{"compound": "Ba2SrWO6", "space_group": "C2/m", "system": "(010) biaxial strain, ε = +2.25%", "method": "hybrid DFT (HSE06)", "calculated Eg [eV]": 4.28}
{"compound": "V3Mn4Si", "space_group": "Pmmm", "method": "MACE-MPA-0 (machine-learned potential)", "bulk elastic modulus [GPa]": 228}
{"compound": "Sn4SeS3Te4", "space_group": "Cm", "system": "+3.6% shear strain between [010] and [100]", "method": "vdW-DF-cx", "DOS near EF (about ±0.4 eV) [states/eV per atom]": 0.257}
{"compound": "Y2MnS4", "space_group": "Fd-3m", "system": "+3% uniaxial strain along [001], other dimensions held", "method": "rSCAN", "calculated Eg [eV]": 1.34}
{"compound": "Ni3B2", "space_group": "Immm", "method": "DFT (PBEsol)", "E_form [eV per atom]": -0.29}
{"compound": "Na5HF4", "space_group": "C2/m", "system": "under biaxial strain of +1% in the (010) plane, other dimensions fixed", "method": "hybrid DFT (HSE06)", "calculated Eg [eV]": 5.50}
{"compound": "Fe2V2O7", "space_group": "C2/c", "method": "DFT (r2SCAN)", "mean atomic volume [Å³/atom]": 13.1}
{"compound": "Cd3HgS2Se2", "space_group": "R3m", "method": "DFT (PBEsol)", "E_form [eV per atom]": -0.47}
{"compound": "CaAl2As2", "space_group": "R-3m", "method": "DFT (r2SCAN)", "mean atomic volume [Å³/atom]": 23.3}
{"compound": "Y2GaInN4", "space_group": "Cmmm", "method": "PET-OMAD-S (machine-learned potential)", "Voigt–Reuss–Hill shear modulus [GPa]": 93.54, "Young's modulus (Voigt–Reuss–Hill average) [GPa]": 228.8, "Poisson's ratio νH in the Hill approximation": 0.223, "polycrystalline longitudinal sound velocity [km/s]": 6.308, "S-wave velocity of the polycrystalline material [km/s]": 3.765, "elastic-constant Debye temperature TD [K]": 525.5}
{"compound": "CaCuAs", "space_group": "I41md", "method": "DFT (r2SCAN)", "E_form [eV per atom]": -0.88}
{"compound": "HfWTi3C5", "space_group": "R3m", "method": "PET-MAD-S 1.6 (machine-learned potential)", "mean atomic volume [Å³/atom]": 10.7}
{"compound": "TaTi2O6", "space_group": "P-31m", "system": "P-31m-ordered, unlike-pair fraction 33%", "method": "MGGAC", "magnetic moment [μB/atom]": 0.11}
{"compound": "V3IrN", "space_group": "Pm-3m", "method": "PET-OMat-S (machine-learned potential)", "polycrystalline longitudinal sound velocity [km/s]": 6.101, "S-wave velocity of the polycrystalline material [km/s]": 2.868, "elastic-constant Debye temperature TD [K]": 419.8}
{"compound": "FeCo2B", "space_group": "Pnma", "system": "(010) biaxial strain, ε = -1.2%", "method": "DFT (r2SCAN)", "magnetic moment [μB/atom]": 1.37}
{"compound": "BaAgBiS3", "space_group": "P21/m", "method": "hybrid DFT (HSE06)", "calculated lowest direct bandgap [eV]": 1.976}
{"compound": "Al5NAs2Sb2", "space_group": "R3m", "system": "lattice fixed to that of Ga5NAs2Sb2", "method": "DFT (PBEsol)", "calculated Eg [eV]": 0.00}
{"compound": "IrCu2Al4", "space_group": "Cmmm", "method": "DFT (r2SCAN)", "mean atomic volume [Å³/atom]": 14.3}
{"compound": "CaHgPH", "space_group": "R-3m", "method": "hybrid DFT (HSE06)", "remark": "doubtful: it includes the strain energy of another functional's geometry", "E_form [eV per atom]": -0.50}
{"compound": "VPdAu", "space_group": "Pmmm", "system": "-1% uniaxial deformation along [001]", "method": "PET-OMat-S (machine-learned potential)", "mean atomic volume [Å³/atom]": 15.2}
{"compound": "scheelite-type CaMoO4", "space_group": "I41/a", "system": "shear strain of +4.5% between the [110] and [001] directions", "method": "DFT (r2SCAN)", "calculated lowest direct bandgap [eV]": 3.768, "experimental value": "unstrained CaMoO4 (I41/a): band gap = 3.87 eV (powder, optical band gap)"}
{"compound": "CsKSF6", "space_group": "P312", "method": "PBEsol+D3(BJ)", "remark": "doubtful", "reciprocal of the direction-averaged inverse hole effective mass [m_0]": 3.674}
{"compound": "Ag2Cr3NbS8", "space_group": "R-3m", "system": "magnetic ordering: UUD", "method": "hybrid DFT (HSE06)", "remark": "doubtful", "calculated Eg [eV]": 0.23}
{"compound": "CsTlHg2Sb2", "space_group": "P-3m1", "method": "DFT (LDA)", "remark": "doubtful: it includes the strain energy of another functional's geometry", "E_form [eV per atom]": -0.19}